[SCAN0] Hg8Cd2Se3STe6 (Pm, #6): theoretical energy gap = 0.47 eV
[evGW0@r²SCAN] C3H5AuClN (P2_1/m, #11), under 0.5 GPa pressure: theoretical energy gap = 5.87 eV
[HSE06+D3] SnSe2 (R-3m), +2% uniaxial strain along [11-20]: theoretical energy gap = 1.05 eV [experiment: unstrained SnSe2 (1T layered hexagonal (trigonal), P-3m1): band gap = 1.0 eV (optical absorption)]
[DFT-PBEsol] BiAlPt2ZrHf (I-4, #82), +1% uniaxial strain parallel to [001]: theoretical energy gap = 0.90 eV
[CAM-B3LYP] ZnAg2GeSSe3 (Cm, #8): theoretical energy gap = 3.48 eV
[r²SCAN0] CdCu2SiTe4 (Ama2, #40), shear strain of +4.5% between the [100] and [010] directions: theoretical energy gap = 2.02 eV
[evGW0@r²SCAN] K2TaNbO6 (Cm), +2% uniaxial strain along [001]: theoretical energy gap = 3.64 eV [experiment: unstrained KTa0.5Nb0.5O3 (alloy): band gap = 3.6 eV]
[DFT-HSE06] LaCu3As2 (lanthanum copper arsenide) (P-3m1, #164): theoretical energy gap = 0.00 eV